{"compound": "MnZn3", "space_group": "P63/mmc", "system": "+2% uniaxial strain along [1-100]", "method": "CHGNet 0.3.0 (machine-learned potential)", "energy relative to the unstrained cell [meV/atom]": 0.542, "uniaxial stress, positive in tension [GPa]": 0.624}
{"compound": "CrGaF5", "space_group": "Immm", "system": "+1.5% biaxial strain in the (010) plane", "method": "GGA-PBEsol", "longest distance from Ga to its first shell of neighbours [Å]": 1.922, "strain normal to the (010) plane [%]": -0.805}
{"compound": "Fe1 Ru1", "space_group": "Pm-3m, #221", "method": "GGA-PBEsol", "density of states within about 0.2 eV of the Fermi level [states/eV per atom]": 1.259, "mean Fermi velocity [10⁵ m/s]": 4.099, "spin polarisation near the Fermi level [%]": -24.34, "largest spin moment on one atom [μB]": 2.361, "energy relative to the Cmmm structure [meV/atom]": -92.39}
{"compound": "rock-salt CsBr", "space_group": "Fm-3m, #225", "method": "GW (G0W0@PBE)", "computed smallest direct gap [eV]": 6.797, "experiment": "CsBr (CsCl type, Pm-3m): band gap = 7.3 eV (mostly low-temperature values)"}
{"compound": "Ge1 Hf1 O7 Y2", "space_group": "Cm, #8", "system": "under uniaxial strain of +1.6% in the [010] direction", "method": "GW (G0W0@PBE)", "computed smallest direct gap [eV]": 6.214}
{"compound": "Br1 P1 Ta4", "space_group": "P4mm, #99", "method": "GGA-PBE", "density of states within about 0.2 eV of the Fermi level [states/eV per atom]": 0.640}
{"compound": "Mo2SSe3", "space_group": "Pmn21", "system": "-2.4% biaxial strain in the (001) plane", "method": "optB88-vdW", "remark": "doubtful", "mean electron mass [m_e]": 0.51}
{"compound": "Al6 Cu2 Ir1", "space_group": "P2/m, #10", "method": "r²SCAN", "density of states within about 0.2 eV of the Fermi level [states/eV per atom]": 0.312}
{"compound": "Cd5 S4 Te1", "space_group": "R3m, #160", "method": "PET-OMAD-S+D3(BJ) (machine-learned potential)", "energy of formation [eV/atom]": -0.56}
{"compound": "omega-phase Ti", "system": "under biaxial strain of +1% in the (10-10) plane", "method": "PET-OMAD-S (machine-learned potential)", "volume [Å³/atom]": 16.7, "experiment": "unstrained Ti (P63/mmc): volume = 17.64 Å³/atom (diffraction)"}
{"compound": "Ag1 Br2 In1", "space_group": "R3m, #160", "system": "under 1 GPa pressure", "method": "GGA-PBEsol", "volume [Å³/atom]": 33.0}
{"compound": "O8 Si2 Ta1 Y1", "space_group": "I-4m2, #119", "method": "PBE0@PBE", "computed band gap [eV]": 6.04}
{"compound": "SrCaRu2O6", "space_group": "Amm2", "system": "-0.8% uniaxial strain along [001]", "method": "GGA-PBEsol", "longest distance from O to its first shell of neighbours [Å]": 2.026, "mean transverse strain [%]": 0.213}
{"compound": "Ca1 O6 Pb1 Ti2", "space_group": "P4/mmm, #123", "method": "HSE", "computed band gap [eV]": 3.29}
{"compound": "W2MoSi6", "space_group": "C222", "system": "+1.2% biaxial strain in the (100) plane", "method": "PET-OMat-S (machine-learned potential)", "lowest optical phonon at the zone centre (negative if imaginary) [cm⁻¹]": 135.2}
{"compound": "Co4 Mo1 Nb1", "space_group": "F-43m, #216", "system": "under uniaxial strain of +2% in the [111] direction", "method": "GGA-PBEsol", "lattice constant a [Å]": 6.602, "density [g/cm³]": 9.804, "mean distance to the nearest neighbour [Å]": 2.447, "shortest distance from Nb to its first shell of neighbours [Å]": 2.711, "longest distance from Nb to its first shell of neighbours [Å]": 2.864, "mean transverse strain [%]": -0.535}